Q: What does r2SCAN give for tetragonal intermetallic CaLuZn in No. 107?
A: The basal-plane resistivity due to electron-phonon scattering at 300 K is 35.80 μΩ-cm, the c-axis resistivity due to electron-phonon scattering at 300 K is 30.36 μΩ-cm, the electron-phonon coupling strength λ is 0.307 and the electron mean free path at 300 K is 5.608 nm.

Task: estimate the r2SCAN result for tetragonal CaMgGe<sub>2</sub>Al in No. 119.
Answer: basal-plane resistivity due to electron-phonon scattering at 300 K 80.19 μΩ-cm, c-axis resistivity due to electron-phonon scattering at 300 K 23.45 μΩ-cm, electron-phonon coupling strength λ 0.814 and electron mean free path at 300 K 4.560 nm

Task: estimate the PBEsol result for rhombohedral intermetallic Sr<sub>2</sub>Ca in No. 166.
Answer: basal-plane resistivity due to electron-phonon scattering at 300 K 30.47 μΩ-cm, c-axis resistivity due to electron-phonon scattering at 300 K 30.48 μΩ-cm, electron-phonon coupling strength λ 0.210 and electron mean free path at 300 K 9.745 nm

Q: What does r2SCAN give for Cu6MgAl in P-6m2?
A: The basal-plane resistivity due to electron-phonon scattering at 300 K is 6.299 μΩ-cm, the c-axis resistivity due to electron-phonon scattering at 300 K is 3.966 μΩ-cm, the electron-phonon coupling strength λ is 0.259 and the electron mean free path at 300 K is 19.73 nm.

Q: What does r2SCAN give for ZrPdAg in P4/nmm?
A: The basal-plane resistivity due to electron-phonon scattering at 300 K is 20.42 μΩ-cm, the c-axis resistivity due to electron-phonon scattering at 300 K is 28.89 μΩ-cm, the electron-phonon coupling strength λ is 0.350 and the electron mean free path at 300 K is 10.72 nm.

Task: estimate the r2SCAN result for rhombohedral intermetallic Mg<sub>2</sub>IrCu<sub>3</sub> in No. 166.
Answer: basal-plane resistivity due to electron-phonon scattering at 300 K 12.67 μΩ-cm, c-axis resistivity due to electron-phonon scattering at 300 K 17.22 μΩ-cm, electron-phonon coupling strength λ 0.269 and electron mean free path at 300 K 9.470 nm

Q: What does PBEsol give for tetragonal zirconium nickel arsenide (ZrNi<sub>5</sub>As) in No. 123 (in the ZrPd<sub>5</sub>As lattice)?
A: The basal-plane resistivity due to electron-phonon scattering at 300 K is 59.24 μΩ-cm, the c-axis resistivity due to electron-phonon scattering at 300 K is 69.94 μΩ-cm, the electron-phonon coupling strength λ is 0.290 and the electron mean free path at 300 K is 4.487 nm.

Q: What does r2SCAN give for trigonal intermetallic PtAu in No. 164?
A: The basal-plane resistivity due to electron-phonon scattering at 300 K is 11.78 μΩ-cm, the c-axis resistivity due to electron-phonon scattering at 300 K is 12.57 μΩ-cm, the electron-phonon coupling strength λ is 0.484 and the electron mean free path at 300 K is 8.410 nm.
As measured, Au0.5Pt0.5 (alloy) has a resistivity of 43.5 μΩ cm (quenched single-phase solid solution, approximate maximum near 50% Au).

Task: estimate the r2SCAN result for Ca2CuN2 in I4/mmm.
Answer: basal-plane resistivity due to electron-phonon scattering at 300 K 24.69 μΩ-cm, c-axis resistivity due to electron-phonon scattering at 300 K 31.62 μΩ-cm, electron-phonon coupling strength λ 0.173 and electron mean free path at 300 K 7.899 nm

Task: estimate the r2SCAN result for hexagonal intermetallic ScZrAg<sub>4</sub>Ga<sub>2</sub> in No. 187.
Answer: basal-plane resistivity due to electron-phonon scattering at 300 K 24.29 μΩ-cm, c-axis resistivity due to electron-phonon scattering at 300 K 112.3 μΩ-cm, electron-phonon coupling strength λ 0.303 and electron mean free path at 300 K 7.997 nm

Task: estimate the PBEsol result for rhombohedral titanium indium nitride (Ti<sub>2</sub>InN) in No. 160.
Answer: basal-plane resistivity due to electron-phonon scattering at 300 K 25.56 μΩ-cm, c-axis resistivity due to electron-phonon scattering at 300 K 70.72 μΩ-cm, electron-phonon coupling strength λ 0.389 and electron mean free path at 300 K 6.108 nm

Task: estimate the PBEsol result for tetragonal intermetallic Cu<sub>3</sub>Ni in No. 139.
Answer: basal-plane resistivity due to electron-phonon scattering at 300 K 2.467 μΩ-cm, c-axis resistivity due to electron-phonon scattering at 300 K 2.020 μΩ-cm, electron-phonon coupling strength λ 0.081 and electron mean free path at 300 K 36.74 nm
In the lab, Cu0.75Ni0.25 (alloy, Fm-3m) shows a resistivity of 30.6 μΩ cm (polycrystal, 293 K, annealed, nominal composition).

Q: What does PBEsol give for WRu3 in P63/mmc?
A: The basal-plane resistivity due to electron-phonon scattering at 300 K is 31.45 μΩ-cm, the c-axis resistivity due to electron-phonon scattering at 300 K is 15.37 μΩ-cm, the electron-phonon coupling strength λ is 0.711 and the electron mean free path at 300 K is 3.773 nm.

Task: estimate the r2SCAN result for Ca2Mg3Au in R-3m.
Answer: basal-plane resistivity due to electron-phonon scattering at 300 K 14.73 μΩ-cm, c-axis resistivity due to electron-phonon scattering at 300 K 13.15 μΩ-cm, electron-phonon coupling strength λ 0.354 and electron mean free path at 300 K 9.800 nm

Q: What does PBEsol give for hexagonal intermetallic Ti<sub>3</sub>IrRhIn<sub>3</sub> in No. 174 (remark: doubtful)?
A: The basal-plane resistivity due to electron-phonon scattering at 300 K is 98.90 μΩ-cm, the c-axis resistivity due to electron-phonon scattering at 300 K is 38.79 μΩ-cm, the electron-phonon coupling strength λ is 0.267 and the electron mean free path at 300 K is 5.729 nm.

Task: estimate the r2SCAN result for ScZrRh6 in P4/mmm.
Answer: basal-plane resistivity due to electron-phonon scattering at 300 K 14.70 μΩ-cm, c-axis resistivity due to electron-phonon scattering at 300 K 14.81 μΩ-cm, electron-phonon coupling strength λ 0.405 and electron mean free path at 300 K 6.314 nm

Task: estimate the r2SCAN result for tetragonal intermetallic Hf<sub>2</sub>AgCu in No. 99.
Answer: basal-plane resistivity due to electron-phonon scattering at 300 K 16.49 μΩ-cm, c-axis resistivity due to electron-phonon scattering at 300 K 24.25 μΩ-cm, electron-phonon coupling strength λ 0.302 and electron mean free path at 300 K 7.482 nm

Task: estimate the r2SCAN result for body-centered cubic Mo (+3% [001] uniaxial strain, lateral dimensions fixed).
Answer: basal-plane resistivity due to electron-phonon scattering at 300 K 6.220 μΩ-cm, c-axis resistivity due to electron-phonon scattering at 300 K 6.326 μΩ-cm, electron-phonon coupling strength λ 0.448 and electron mean free path at 300 K 12.01 nm
When unstrained Mo (Im-3m) is measured, the resistivity is 5 μΩ cm, the resistivity is 5.2 μΩ cm (bulk) and the electron–phonon coupling constant is 0.41 (by McMillan's formula, inverted McMillan formula from Tc and the Debye temperature).

Task: estimate the r2SCAN result for Sr3PdAl3Ge2 in P-62m.
Answer: basal-plane resistivity due to electron-phonon scattering at 300 K 56.54 μΩ-cm, c-axis resistivity due to electron-phonon scattering at 300 K 159.2 μΩ-cm, electron-phonon coupling strength λ 0.486 and electron mean free path at 300 K 5.099 nm

Task: estimate the r2SCAN result for Sc3RhGa2 in P4/mmm (remark: doubtful: the k-mesh, or the interpolation on it, may be too coarse).
Answer: basal-plane resistivity due to electron-phonon scattering at 300 K 27.54 μΩ-cm and c-axis resistivity due to electron-phonon scattering at 300 K 31.60 μΩ-cm

Task: estimate the r2SCAN result for ScTiB4 in P6/mmm (2 + 2 superlattice).
Answer: basal-plane resistivity due to electron-phonon scattering at 300 K 9.581 μΩ-cm, c-axis resistivity due to electron-phonon scattering at 300 K 18.02 μΩ-cm, electron-phonon coupling strength λ 0.272 and electron mean free path at 300 K 15.38 nm

Task: estimate the r2SCAN result for hexagonal intermetallic Y<sub>3</sub>NiLi<sub>2</sub>Al<sub>3</sub> in No. 189 (in the Y<sub>3</sub>NiZn<sub>2</sub>Al<sub>3</sub> lattice) (remark: doubtful: a missing or small moment may come from starting with too little spin, or none).
Answer: basal-plane resistivity due to electron-phonon scattering at 300 K 85.19 μΩ-cm, c-axis resistivity due to electron-phonon scattering at 300 K 56.84 μΩ-cm, electron-phonon coupling strength λ 0.511 and electron mean free path at 300 K 2.455 nm

Q: What does r2SCAN give for BaMgAl3 in I-4m2?
A: The basal-plane resistivity due to electron-phonon scattering at 300 K is 18.86 μΩ-cm, the c-axis resistivity due to electron-phonon scattering at 300 K is 43.22 μΩ-cm, the electron-phonon coupling strength λ is 0.309 and the electron mean free path at 300 K is 10.55 nm.

Task: estimate the r2SCAN result for tetragonal intermetallic Ti<sub>2</sub>TaIr in No. 131.
Answer: basal-plane resistivity due to electron-phonon scattering at 300 K 75.54 μΩ-cm, c-axis resistivity due to electron-phonon scattering at 300 K 81.32 μΩ-cm, electron-phonon coupling strength λ 0.952 and electron mean free path at 300 K 1.882 nm

Q: What does r2SCAN give for tetragonal intermetallic BaMgPt<sub>2</sub>In in No. 119?
A: The basal-plane resistivity due to electron-phonon scattering at 300 K is 16.66 μΩ-cm, the c-axis resistivity due to electron-phonon scattering at 300 K is 17.58 μΩ-cm, the electron-phonon coupling strength λ is 0.334 and the electron mean free path at 300 K is 9.618 nm.

Q: What does r2SCAN give for PdNiSi in P4/nmm (on the lattice of PdNiGe)?
A: The basal-plane resistivity due to electron-phonon scattering at 300 K is 12.88 μΩ-cm, the c-axis resistivity due to electron-phonon scattering at 300 K is 13.34 μΩ-cm, the electron-phonon coupling strength λ is 0.146 and the electron mean free path at 300 K is 22.93 nm.

Q: What does r2SCAN give for tetragonal strontium gold silicide (SrAu<sub>2</sub>Si<sub>2</sub>) in No. 139 (in the SrCu<sub>2</sub>Si<sub>2</sub> lattice)?
A: The basal-plane resistivity due to electron-phonon scattering at 300 K is 9.772 μΩ-cm, the c-axis resistivity due to electron-phonon scattering at 300 K is 6.210 μΩ-cm, the electron-phonon coupling strength λ is 0.242 and the electron mean free path at 300 K is 17.81 nm.

Q: What does PBEsol give for hexagonal intermetallic Mg<sub>3</sub>La in No. 194?
A: The basal-plane resistivity due to electron-phonon scattering at 300 K is 133.7 μΩ-cm, the c-axis resistivity due to electron-phonon scattering at 300 K is 90.50 μΩ-cm, the electron-phonon coupling strength λ is 0.519 and the electron mean free path at 300 K is 2.346 nm.

Task: estimate the PBEsol result for hexagonal tungsten tantalum carbide (W<sub>3</sub>Ta<sub>2</sub>C<sub>5</sub>) in No. 187 (in the W<sub>3</sub>Mo<sub>2</sub>C<sub>5</sub> lattice).
Answer: basal-plane resistivity due to electron-phonon scattering at 300 K 17.24 μΩ-cm, c-axis resistivity due to electron-phonon scattering at 300 K 72.52 μΩ-cm, electron-phonon coupling strength λ 0.444 and electron mean free path at 300 K 5.523 nm

Q: What does r2SCAN give for trigonal zirconium tantalum aluminum carbide (ZrTa<sub>3</sub>Al<sub>2</sub>C<sub>2</sub>) in No. 156?
A: The basal-plane resistivity due to electron-phonon scattering at 300 K is 16.34 μΩ-cm, the c-axis resistivity due to electron-phonon scattering at 300 K is 67.01 μΩ-cm, the electron-phonon coupling strength λ is 0.314 and the electron mean free path at 300 K is 8.398 nm.

Task: estimate the r2SCAN result for BaPdInSi2 in I4mm.
Answer: basal-plane resistivity due to electron-phonon scattering at 300 K 39.79 μΩ-cm, c-axis resistivity due to electron-phonon scattering at 300 K 31.59 μΩ-cm, electron-phonon coupling strength λ 0.568 and electron mean free path at 300 K 6.487 nm

Q: What does r2SCAN give for rhombohedral intermetallic Ca<sub>2</sub>Ag<sub>3</sub>Sn in No. 166?
A: The basal-plane resistivity due to electron-phonon scattering at 300 K is 27.95 μΩ-cm, the c-axis resistivity due to electron-phonon scattering at 300 K is 16.20 μΩ-cm, the electron-phonon coupling strength λ is 0.401 and the electron mean free path at 300 K is 7.667 nm.